Compound & Space group & Case & measured & Functional & Remark & Result \\
\hline
Mo3S5Te & - & neutral Mo vacancy (next to 5 S and 1 Te) in a sheet, 27-atom cell & - & MS0 & - & computed widest DOS gap near the Fermi level E$_{F}$ 0.354 eV; computed HOMO-LUMO gap 0.112 eV \\
orthorhombic PdGeS & #29 & phosphorus replacing germanium, site fraction 1/8 & - & HSE & - & computed widest DOS gap near the Fermi level E$_{F}$ 0.419 eV; computed HOMO-LUMO gap 0.000 eV \\
triclinic SnGe$_{5}$S$_{3}$Te$_{3}$ & #1 & selenium replacing tellurium (site 3 of 3), site fraction 1/12 & - & evGW@r²SCAN & doubtful: the step to a band edge, which was taken from another method's bands, may not hold here & computed widest DOS gap near the Fermi level E$_{F}$ 0.249 eV; computed HOMO-LUMO gap 0.249 eV \\
ecandrewsite (zinc metatitanate) & - & hafnium replacing zinc, x_Hf = 25% & undoped ZnTiO3 (R-3): band gap 3.1 eV & r²SCANh & - & computed widest DOS gap near the Fermi level E$_{F}$ 3.358 eV; computed HOMO-LUMO gap 0.843 eV; net μ$_{spin}$ per cell 2 μB; maximum local spin moment 0.765 μB \\
CsRbPdSe2 & Imm2 & - & - & HSE & - & computed widest DOS gap near the Fermi level E$_{F}$ 1.808 eV; computed HOMO-LUMO gap 1.808 eV \\
rhombohedral Ca$_{4}$MgSe$_{5}$ & #166 & neutral interstitial selenium, supercell size: 40 atoms & - & HSE & - & computed widest DOS gap near the Fermi level E$_{F}$ 1.985 eV; computed HOMO-LUMO gap 1.985 eV \\
rhombohedral Ba$_{2}$BiTaO$_{6}$ & - & tungsten replacing tantalum, site fraction 1/4 & Ba2BiTaO6 (R-3): band gap 3.2 eV (film, 40 nm, optical absorption) & HSE & - & computed widest DOS gap near the Fermi level E$_{F}$ 1.614 eV; computed HOMO-LUMO gap 1.316 eV; net μ$_{spin}$ per cell 1 μB; maximum local spin moment 0.731 μB \\
trigonal GaAl$_{3}$PAs$_{3}$ & #156 & - & - & SCAN0 & - & computed widest DOS gap near the Fermi level E$_{F}$ 2.924 eV; computed HOMO-LUMO gap 2.924 eV \\
orthorhombic BeSnPAs & #24 & germanium replacing tin, site fraction 1/8 & - & HSE & - & computed widest DOS gap near the Fermi level E$_{F}$ 1.355 eV; computed HOMO-LUMO gap 1.355 eV \\
tetragonal Pb$_{7}$SnS$_{8}$ & #123 & - & - & HSE & - & computed widest DOS gap near the Fermi level E$_{F}$ 0.327 eV; computed HOMO-LUMO gap 0.327 eV \\
ilmenite-type nickel titanate & - & gold replacing titanium, site fraction 1/8 & - & SCAN0 & doubtful: the run may have ended in a false, metastable or unconverged electronic or spin state & computed widest DOS gap near the Fermi level E$_{F}$ 1.367 eV; computed HOMO-LUMO gap 0.000 eV \\
juangodoyite Na$_{2}$CuC$_{2}$O$_{6}$ & - & manganese replacing sodium, site fraction 1/8 & - & HSE12s & doubtful & computed widest DOS gap near the Fermi level E$_{F}$ 1.369 eV \\
tetragonal ZrMoO$_{4}$ & #141 & hafnium replacing zirconium, site fraction 1/4 & - & r²SCAN & - & computed widest DOS gap near the Fermi level E$_{F}$ 1.736 eV; computed HOMO-LUMO gap 1.736 eV \\
zinc-blende ZnS & F-43m & - & band gap 3.54 eV (β, 300 K) & sX-LDA & - & computed widest DOS gap near the Fermi level E$_{F}$ 3.091 eV; computed HOMO-LUMO gap 3.091 eV \\
tetragonal Rb$_{2}$Cu$_{2}$TiS$_{4}$ & #132 & zirconium replacing titanium, site fraction 1/4 & undoped Rb2Cu2TiS4 (P42/mcm): band gap 2.19 eV (optical absorption) & GW (G₀W₀@r²SCAN) & - & computed widest DOS gap near the Fermi level E$_{F}$ 2.967 eV; computed HOMO-LUMO gap 2.967 eV \\
orthorhombic Ga$_{5}$Al$_{3}$AsSb$_{7}$ & #25 & neutral antisite gallium on the aluminum sublattice (site 2 of 3), supercell size: 32 atoms & - & r²SCAN & - & computed widest DOS gap near the Fermi level E$_{F}$ 0.566 eV; computed HOMO-LUMO gap 0.566 eV \\